Computed values

potassium yttrium hafnium oxide KYHf$_{2}$O$_{6}$ [Amm2, orthorhombic]
functional: MACE-MPA-0+D3(BJ) (machine-learned potential)
E$_{f}$: -3.45 eV/atom

TaNbN2 [Pmm2]
functional: PBE
remark: doubtful: it includes the strain energy of another functional's geometry
E$_{f}$: -1.16 eV/atom

Sn2Si3 [R3m]
functional: PET-OMat-S (machine-learned potential)
E$_{f}$: 0.18 eV/atom

tantalum niobium sulfide TaNbS$_{5}$ [Imma, orthorhombic]
functional: PBEsol
remark: doubtful: it includes the strain energy of another functional's geometry
E$_{f}$: -0.67 eV/atom

strontium ruthenium niobium oxide Sr$_{2}$RuNbO$_{6}$ [P4/mmm, tetragonal]
functional: PBE
E$_{f}$: -2.41 eV/atom

KHgCO$_{3}$F [P$\bar{6}$m2, hexagonal]
functional: LDA
E$_{f}$: -1.69 eV/atom

ScSbTe$_{3}$ [Cc, monoclinic]
functional: PBE
E$_{f}$: -0.52 eV/atom

cesium zinc bromide CsZnBr$_{3}$ [P6$_{3}$/mmc, hexagonal]
functional: PBE
remark: doubtful: it includes the strain energy of another functional's geometry
E$_{f}$: -1.36 eV/atom

cadmium mercury sulfide CdHgS$_{2}$ [P3m1, trigonal], P3m1 order with 17% unlike pairs
functional: TPSS
remark: doubtful: it includes the strain energy of another functional's geometry
E$_{f}$: -0.34 eV/atom

Sn$_{2}$CGe [Cm, monoclinic]
functional: PET-MAD-S 1.6 (machine-learned potential)
E$_{f}$: 0.61 eV/atom

VSeTe [P$\bar{3}$m1, trigonal], P-3m1 order with 25% unlike pairs
functional: PBE+D3(BJ)
E$_{f}$: -0.49 eV/atom

GeVCSn [R3m, rhombohedral]
functional: MACE-MPA-0 (machine-learned potential)
remark: doubtful: it includes the strain energy of another functional's geometry
E$_{f}$: 0.33 eV/atom

Re$_{2}$SeTe$_{3}$ [P3m1, trigonal]
functional: r²SCAN
remark: doubtful: it includes the strain energy of another functional's geometry
E$_{f}$: 0.09 eV/atom

intermetallic CuIn [R$\bar{3}$m, rhombohedral]
functional: optB88-vdW
remark: doubtful: it includes the strain energy of another functional's geometry
E$_{f}$: 0.18 eV/atom

Na2FCl [P4/mmm]
functional: PET-MAD-S 1.6 (machine-learned potential)
E$_{f}$: -2.40 eV/atom

hafnium zirconium titanium sulfide Hf$_{2}$ZrTiS$_{8}$ [P2/m, monoclinic]
functional: SevenNet-0+D3(BJ) (machine-learned potential)
E$_{f}$: -1.58 eV/atom

SbTaS$_{4}$ [Cm, monoclinic]
functional: vdW-DF-cx
remark: doubtful: it includes the strain energy of another functional's geometry
E$_{f}$: -0.63 eV/atom

TaNbWC3 [I4mm]
functional: PBE
E$_{f}$: -0.35 eV/atom

intermetallic Er$_{4}$NiIn [F$\bar{4}$3m, cubic]
functional: PBE
E$_{f}$: -0.38 eV/atom

intermetallic CaLi$_{9}$Co$_{2}$ [P6/mmm, hexagonal]
functional: LDA
remark: doubtful: it includes the strain energy of another functional's geometry
E$_{f}$: 0.28 eV/atom

strontium scandium hafnium oxide SrSc$_{2}$HfO$_{6}$ [P4/mmm, tetragonal]
functional: PBE
E$_{f}$: -2.83 eV/atom

hafnium titanium niobium nitride HfTiNbN$_{3}$ [Imm2, orthorhombic]
functional: PET-OMat-S (machine-learned potential)
E$_{f}$: -1.52 eV/atom

intermetallic AlRh [C2/m, monoclinic]
functional: MACE-MPA-0 (machine-learned potential)
E$_{f}$: -0.92 eV/atom
lab value: AlRh (Pm-3m): formation enthalpy = -212.7 kJ/mol (powder, direct synthesis calorimetry)

Sb$_{2}$Sr$_{2}$CaZn$_{2}$O$_{8}$ [I4/mmm, tetragonal]
functional: r2SCAN+rVV10
E$_{f}$: -1.96 eV/atom

potassium lanthanum zirconium oxide KLaZr$_{2}$O$_{6}$ [Pmm2, orthorhombic]
functional: SevenNet-l3i5 (machine-learned potential)
E$_{f}$: -3.14 eV/atom

ZnSnSeTe [P$\bar{6}$m2, hexagonal]
functional: LDA
remark: doubtful: it includes the strain energy of another functional's geometry
E$_{f}$: -0.10 eV/atom

intermetallic Pd$_{2}$InAl$_{3}$ [Fmm2, orthorhombic]
functional: PBEsol
E$_{f}$: -0.49 eV/atom

Cd2Mg2S3Te [P3m1]
functional: LDA
E$_{f}$: -0.98 eV/atom

TiPtTe4 [P2/m]
functional: MACE-MPA-0 (machine-learned potential)
remark: doubtful: it includes the strain energy of another functional's geometry
E$_{f}$: -0.46 eV/atom

Pb2HfZrO6 [P4/mmm]
functional: r²SCAN
remark: doubtful: it includes the strain energy of another functional's geometry
E$_{f}$: -2.79 eV/atom

intermetallic MnFeRuNi$_{5}$ [Pmm2, orthorhombic]
functional: PET-OMat-S (machine-learned potential)
E$_{f}$: -0.03 eV/atom

hafnium zirconium titanium nitride HfZr$_{2}$Ti$_{3}$N$_{6}$ [P3m1, trigonal]
functional: PBE
E$_{f}$: -1.71 eV/atom